Volume: theory against experiment

CdC4N2H14Cl4 (P21/c)
- calculated, r2SCAN+rVV10: 10.48 Å³/atom
- calculated, r2SCAN+D4: 10.81 Å³/atom
- experiment: 10.86 Å³/atom (293 K, diffraction)
- experiment: 11.84 Å³/atom (293 K, diffraction)

HoCu4Cd (F-43m)
- calculated, r2SCAN: 15.05 Å³/atom
- experiment: 15.75 Å³/atom (diffraction)

Co2(TeO3)F2 (Pnma)
- calculated, r2SCAN+U: 12.59 Å³/atom
- experiment: 12.46 Å³/atom (293 K, diffraction)

Cs5GeP3 (Pnma)
- calculated, r2SCAN+rVV10: 36.33 Å³/atom
- experiment: 37.21 Å³/atom (diffraction)

Cu3Zn(OH)6Cl2 (R-3m)
- calculated, r2SCAN+U: 10.52 Å³/atom
- calculated, r2SCAN+rVV10: 10.35 Å³/atom
- calculated, r2SCAN: 10.5 Å³/atom
- experiment: 10.54 Å³/atom (diffraction)
- experiment: 10.49 Å³/atom (150 K, diffraction)

C6H6Br2Cl2CuN4 (C2/c)
- calculated, r2SCAN+rVV10: 13.9 Å³/atom
- experiment: 14.90 Å³/atom (295 K, diffraction)

Li3SbO4 (P2/c)
- calculated, LDA: 9.32 Å³/atom
- calculated, PBE: 9.81 Å³/atom
- calculated, PBEsol: 9.471 Å³/atom
- calculated, r2SCAN: 9.42 Å³/atom
- calculated, HSE06: 9.422 Å³/atom
- experiment: 9.49 Å³/atom (293 K, diffraction)

Tl2P2S6 (Immm)
- calculated, PBE: 27.6 Å³/atom
- calculated, LDA: 21.91 Å³/atom
- calculated, PBEsol: 23.59 Å³/atom
- calculated, vdW-DF3-opt2: 23.98 Å³/atom
- calculated, optB86b-vdW: 24.24 Å³/atom
- experiment: 24.65 Å³/atom (diffraction)